Computed values

We ran PET-OMat-S (machine-learned potential) on TiMoN2 [P3m1] (remark: without LO-TO splitting) and found that its highest-frequency Γ mode without LO–TO splitting is 606 cm⁻¹.
We ran SevenNet-0 (machine-learned potential) on Ti4NbN5 [Immm] (remark: without LO-TO splitting) and found that its highest-frequency Γ mode without LO–TO splitting is 547 cm⁻¹.
We ran PET-MAD-S 1.6 (machine-learned potential) on MgZnO2 [Pmc21] (+3% uniaxial strain along [100], other dimensions held) (remark: without LO-TO splitting) and found that its highest-frequency Γ mode without LO–TO splitting is 532 cm⁻¹.
When Al6P5As [P-4m2] (at 4 GPa) is calculated with PBEsol (remark: without LO-TO splitting), the highest-frequency Γ mode without LO–TO splitting is 493 cm⁻¹.
We ran MEAM (force field) on MnFe2Co9 [P4/mmm] (remark: without LO-TO splitting) and found that its highest-frequency Γ mode without LO–TO splitting is 278 cm⁻¹.
When Li2Ag [P6/mmm] (in the unit cell of Li2Pd) is calculated with PET-OMat-S (machine-learned potential) (remark: without LO-TO splitting), the highest-frequency Γ mode without LO–TO splitting is 477 cm⁻¹.
Measurements on GaP (F-43m) find a highest zone-centre phonon of 364.2 cm⁻¹ (far-infrared ellipsometry). When wurtzite GaP [P63mc] is calculated with LDA (remark: without LO-TO splitting), the highest-frequency Γ mode without LO–TO splitting is 378 cm⁻¹.
We ran PET-OMAD-S+D3(BJ) (machine-learned potential) on ordered In0.5Ga0.5S [R3m] (remark: without LO-TO splitting) and found that its highest-frequency Γ mode without LO–TO splitting is 332 cm⁻¹.
When Sc2RuBiO6 [R3] is calculated with SevenNet-0 (machine-learned potential) (remark: without LO-TO splitting), the highest-frequency Γ mode without LO–TO splitting is 546 cm⁻¹.
We ran MACE-MPA-0+D3(BJ) (machine-learned potential) on TaFeSb [F-43m] (in the unit cell of VFeSb) (remark: without LO-TO splitting) and found that its highest-frequency Γ mode without LO–TO splitting is 271 cm⁻¹.
We ran EAM (force field) on Pt2CoCu9 [P4/mmm] (remark: without LO-TO splitting) and found that its highest-frequency Γ mode without LO–TO splitting is 285 cm⁻¹.
Experimentally, Si0.5Ge0.5 (diamond-type random alloy, Fd-3m) has a highest zone-centre phonon of 490 cm⁻¹ (film, 300 K, Raman scattering). We ran rSCAN on ordered Si0.5Ge0.5 [Pmma] (-3% (010) biaxial strain, out-of-plane dimension fixed) (remark: without LO-TO splitting) and found that its highest-frequency Γ mode without LO–TO splitting is 531 cm⁻¹.
We ran PET-OMAD-S (machine-learned potential) on L12-ordered Au3Cu (+2% uniaxial strain parallel to [001]) (remark: without LO-TO splitting) and found that its highest-frequency Γ mode without LO–TO splitting is 164 cm⁻¹.
When Ga2AlN3 [Imm2] (+2% uniaxial strain parallel to [010]) is calculated with PBEsol (remark: without LO-TO splitting), the highest-frequency Γ mode without LO–TO splitting is 681 cm⁻¹.
When CdPbSSe [Pmm2] is calculated with PET-MAD-S 1.6 (machine-learned potential) (remark: without LO-TO splitting), the highest-frequency Γ mode without LO–TO splitting is 229 cm⁻¹.
Experimentally, BN (hexagonal, AA' stacking, P63/mmc) at ambient pressure has a highest zone-centre phonon of 1366 cm⁻¹ (Raman spectroscopy). When BN [Fmm2] (at 3 GPa) is calculated with GFN1-xTB (tight binding) (remark: without LO-TO splitting), the highest-frequency Γ mode without LO–TO splitting is 1270 cm⁻¹.
We ran rVV10 on HgGaSSe [P-6m2] (remark: without LO-TO splitting) and found that its highest-frequency Γ mode without LO–TO splitting is 252 cm⁻¹.
When CdIn2 [Fm-3m] is calculated with PBE (remark: without LO-TO splitting), the highest-frequency Γ mode without LO–TO splitting is 107 cm⁻¹.
When AlBN2 [P3m1] (under +2.25% shear between [1-100] and [11-20]) is calculated with RPBE (remark: without LO-TO splitting), the highest-frequency Γ mode without LO–TO splitting is 1011 cm⁻¹.
When WNbGe2Si2 [Amm2] is calculated with PET-OMAD-S (machine-learned potential) (remark: without LO-TO splitting), the highest-frequency Γ mode without LO–TO splitting is 327 cm⁻¹.
We ran SevenNet-0 (machine-learned potential) on TiNbCr2C2 [P4mm] (remark: without LO-TO splitting) and found that its highest-frequency Γ mode without LO–TO splitting is 725 cm⁻¹.
When RuCuAl12 [Amm2] is calculated with r²SCAN (remark: without LO-TO splitting), the highest-frequency Γ mode without LO–TO splitting is 437 cm⁻¹.
When ZnSiN2 [P3m1] (ε_biax = +1.5% in the (0001) plane) is calculated with PBE (remark: without LO-TO splitting), the highest-frequency Γ mode without LO–TO splitting is 969 cm⁻¹.
When ZrP [Fm-3m] (at 2.5 GPa) is calculated with optB88-vdW (remark: without LO-TO splitting), the highest-frequency Γ mode without LO–TO splitting is 322 cm⁻¹.